Computed values

[DFT-LDA] BN (space group P-6m2), sheet, 4 layers: theoretical band-gap energy = 4.23 eV [experimental value: BN (P-6m2): optical gap 5.83 eV (film, 1 layer, UV-vis absorption)]
[r2SCAN meta-GGA] KH2N (space group P42/ncm), (100) surface, 9.9 Å film: theoretical band-gap energy = 2.55 eV
[r2SCAN meta-GGA] Mg3NiO4 (space group Pm-3m) (remark: not the ground state): theoretical band-gap energy = 1.18 eV
[DFT (PBEsol)] ScTaO4 (space group I-4m2): theoretical band-gap energy = 2.73 eV
[DFT (PBEsol)] gamma-CuTi-type TiAg(100), 4.3 Å film: theoretical band-gap energy = 0.00 eV
[DFT (PBE)] ScRu, (110) film, about 9 Å thick, with Hf for the outermost Sc: theoretical band-gap energy = 0.00 eV
[DFT (PBEsol)] In5GaAs2P4 (space group P1): theoretical band-gap energy = 0.32 eV
[DFT (PBEsol)] Cd3Zn2S2Se3(010) (space group Cm), 4.2 Å film: theoretical band-gap energy = 2.42 eV
[HSE06@PBE] Sn3SSe5 (space group Cm), sheet, 1 layer: theoretical band-gap energy = 1.49 eV [experimental value: bulk Sn3SSe5 (alloy, P-3m1): optical gap 1.41 eV (300 K, piezoreflectance)]
[PBEsol+D3(BJ)] TeSe (space group C2) (remark: doubtful: it relaxed to a cell whose proportions differ from the given one's by over 8%): theoretical band-gap energy = 0.00 eV [experimental value: Se0.5Te0.5 (alloy, P3121): optical gap 0.75 eV (approximate, nominal composition, optical absorption)]
[HSE06 hybrid DFT] GeSiN2O (space group Cm): theoretical band-gap energy = 5.02 eV
[HSEsol] MoSeTe (space group Pmn21): theoretical band-gap energy = 0.18 eV